DFT results

Task: estimate the r2SCAN+U result for Rb2CeBr5 [Pnma].
Answer: compression modulus 16 GPa

Q: What does r2SCAN give for the lutetium palladium germanide LuPd₂Ge [Pnma, no. 62]?
A: The mean atomic volume is 17.6 A^3/atom.

Measurements on BaZrN2 (P4/nmm) find a smallest direct gap of 1.99 eV (298 K, diffuse reflectance).
Q: What does HSE06 give for the barium zirconium nitride BaZrN₂ [R3̄m, no. 166]?
A: The theoretical smallest valence-to-conduction band separation at the same k-point is 0.79 eV.

Task: estimate the r2SCAN+D3 result for orthorhombic BaCu₂Se₂.
Answer: calculated density 6.62 g/cc and signed distance to the hull of all other phases (positive above) 0 meV/atom

Task: estimate the vdW-DF3-opt2 result for the bismuth indium selenide BiInSe₃ [R3m, no. 160].
Answer: total magnetic moment per atom 0.00 μB/atom

Q: What does r2SCAN give for Fe₄RuRh₃ intermetallic [Cmmm, no. 65]?
A: The mean atomic volume is 13.4 A^3/atom.

Q: What does PBE give for LaCo4Cu [P-6m2]?
A: The mean atomic volume is 14.7 A^3/atom.

Task: estimate the HSE06 result for the thallium silver hafnium selenide Tl₂Ag₂HfSe₄ [C2/m, no. 12].
Answer: theoretical band gap E_g 1.04 eV